wurtzite GaP (P63mc) by DFT (PBE) -> lowest zone-centre optic mode frequency (negative when imaginary) 74.66 cm⁻¹
Ge2O5SnZn (No. 156) by rVV10 (remark: doubtful) -> lowest zone-centre optic mode frequency (negative when imaginary) 16.78 cm⁻¹
AgBrClLi (No. 123), +2.4% (100) biaxial strain by DFT (PBE) (remark: doubtful) -> lowest zone-centre optic mode frequency (negative when imaginary) -158.0 cm⁻¹
CFKO3Sr (No. 187), ε_[0001] = +0.75%, uniaxial by DFT (PBEsol) -> lowest zone-centre optic mode frequency (negative when imaginary) 65.47 cm⁻¹, mean electronic dielectric constant ε∞ 2.367, orientationally averaged refractive index in the long-wavelength limit 1.539, signed birefringence (nε − nω) -0.122; vs measured: unstrained CFKO3Sr (P-6m2): size of the birefringence 0.1049 (at 1064 nm, refractive indices measured at five wavelengths)
fluorite-type CoSi2 (No. 225), -1% (001) biaxial strain by PET-OMat-S (machine-learned potential) -> lowest zone-centre optic mode frequency (negative when imaginary) 302.4 cm⁻¹
Cu3Au-type Ir3Zr by DFT (PBE) -> lowest zone-centre optic mode frequency (negative when imaginary) 135.3 cm⁻¹
rock-salt CHf, -1% (001) biaxial strain by RPBE -> lowest zone-centre optic mode frequency (negative when imaginary) 404.3 cm⁻¹
FeRu (No. 8) by MACE-MPA-0 (machine-learned potential) -> lowest zone-centre optic mode frequency (negative when imaginary) 91.24 cm⁻¹
HfZrGe2O8 (I-4) by SevenNet-0+D3(BJ) (machine-learned potential) -> lowest zone-centre optic mode frequency (negative when imaginary) 131.4 cm⁻¹
Ge2O6Ti (No. 21), constrained to the TiSi2O6 lattice by SevenNet-0 (machine-learned potential) -> lowest zone-centre optic mode frequency (negative when imaginary) -160.3 cm⁻¹
PbSe (Cmcm), -1.2% uniaxial strain along [100] by DFT-LDA -> lowest zone-centre optic mode frequency (negative when imaginary) 34.89 cm⁻¹
CCu2N2 (No. 139) by MACE-MPA-0 (machine-learned potential) -> lowest zone-centre optic mode frequency (negative when imaginary) -59.30 cm⁻¹
Pb2SSe (P3m1) by DFT (PBEsol) -> lowest zone-centre optic mode frequency (negative when imaginary) 36.20 cm⁻¹
Ca2N3V (No. 15), +2.25% (001) biaxial strain by DFT (PBEsol) -> lowest zone-centre optic mode frequency (negative when imaginary) 77.68 cm⁻¹, mean electronic dielectric constant ε∞ 7.003, orientationally averaged refractive index in the long-wavelength limit 2.646
BInN2 (No. 160) by DFT (PBE) -> lowest zone-centre optic mode frequency (negative when imaginary) 104.8 cm⁻¹
MoS2, atomically thin sheet, +1.5% in-plane uniaxial strain perpendicular to the shortest lattice vector, other dimensions fixed by DFT (PBE) -> lowest zone-centre optic mode frequency (negative when imaginary) 272.9 cm⁻¹
HfSnO4 (Cmmm), +4.5% shear strain between [010] and [001] by DFT (PBEsol) -> lowest zone-centre optic mode frequency (negative when imaginary) 118.4 cm⁻¹
S3SeZr2 (No. 156) by PBE+D3(BJ) -> lowest zone-centre optic mode frequency (negative when imaginary) 32.26 cm⁻¹
FNbSb (No. 160) by optB88-vdW -> lowest zone-centre optic mode frequency (negative when imaginary) 59.75 cm⁻¹
rutile SnO2 (P42/mnm) by PW91 -> lowest zone-centre optic mode frequency (negative when imaginary) 108.6 cm⁻¹
AlBa2O6Sb (No. 123) by DFT (PBEsol) -> lowest zone-centre optic mode frequency (negative when imaginary) 109.7 cm⁻¹
AlGa2O6Sc (No. 123) by MACE-MPA-0 (machine-learned potential) -> lowest zone-centre optic mode frequency (negative when imaginary) -291.1 cm⁻¹
C2PdRb2 (No. 164), +1.5% (0001) biaxial strain, out-of-plane dimension fixed by DFT (PBE) -> lowest zone-centre optic mode frequency (negative when imaginary) 35.92 cm⁻¹, mean electronic dielectric constant ε∞ 5.048, orientationally averaged refractive index in the long-wavelength limit 2.247
C2HfSi (No. 156) by MACE-MPA-0 (machine-learned potential) -> lowest zone-centre optic mode frequency (negative when imaginary) 23.00 cm⁻¹